DFT results

When O3-sodium cobalt oxide (No. 166) (+2% uniaxial deformation along [1-100]) is calculated with GGA-PBEsol (remark: without LO-TO splitting), the highest Γ-point phonon frequency is 570 1/cm. In the lab, unstrained NaCoO2 (R-3m) shows a highest zone-centre phonon of 586 cm⁻¹ (powder, Raman scattering). We ran GGA-PBEsol on AgCuCl2 (R-3m) (remark: without LO-TO splitting) and found that its highest Γ-point phonon frequency is 218 1/cm. When a sheet of hafnium(IV) selenide is calculated with PET-OMAD-S (machine-learned potential) (remark: without LO-TO splitting), the highest Γ-point phonon frequency is 219 1/cm. When monoclinic HfSeTe (No. 10) (+2.4% uniaxial deformation along [100]) is calculated with MACE-MPA-0+D3(BJ) (machine-learned potential) (remark: without LO-TO splitting), the highest Γ-point phonon frequency is 192 1/cm. When monoclinic silicon(IV) oxide (No. 9) is calculated with GGA-PBEsol (remark: without LO-TO splitting), the highest Γ-point phonon frequency is 1230 1/cm. When SiO2 (P42/mnm) is measured, the highest zone-centre phonon is 966.2 cm⁻¹ (Raman). When rock salt hafnium(III) nitride (+2.4% equibiaxial strain in (001), other strain components zero) is calculated with GGA-PBEsol (remark: without LO-TO splitting), the highest Γ-point phonon frequency is 507 1/cm. When InGaNAs (P3m1) is calculated with SevenNet-0 (machine-learned potential) (remark: without LO-TO splitting), the highest Γ-point phonon frequency is 399 1/cm. When tetragonal Na₄AsBr (No. 139) (biaxially strained by -2% in the (001) plane) is calculated with vdW-DF-C09 (remark: without LO-TO splitting), the highest Γ-point phonon frequency is 231 1/cm. We ran PET-OMat-S (machine-learned potential) on tetragonal Re₃Mn₃In₂C₂ (No. 115) (remark: not the ground state; without LO-TO splitting) and found that its highest Γ-point phonon frequency is 681 1/cm. We ran rigid-ion Morse (force field) on MgZn2O3 (P3m1) (+0.75% biaxial strain in the (0001) plane) (remark: without LO-TO splitting) and found that its highest Γ-point phonon frequency is 676 1/cm. When tetragonal zirconium(IV) oxide (No. 137) (P = 7.5 GPa) is calculated with rigid-ion Morse (force field) (remark: doubtful: this method may have relaxed the cell to another structure than the given one; without LO-TO splitting), the highest Γ-point phonon frequency is 740 1/cm. As measured, ZrO2 (tetragonal, P42/nmc) at ambient pressure has a highest zone-centre phonon of 648 cm⁻¹ (powder, Raman spectroscopy). When zinc blende Si₀.₅Ge₀.₅ (+1.5% equibiaxial strain in (001), other strain components zero) is calculated with GGA-PBEsol (remark: without LO-TO splitting), the highest Γ-point phonon frequency is 395 1/cm. Experiment gives Si0.5Ge0.5 (diamond-type random alloy, Fd-3m) a highest zone-centre phonon of 490 cm⁻¹ (film, 300 K, Raman scattering).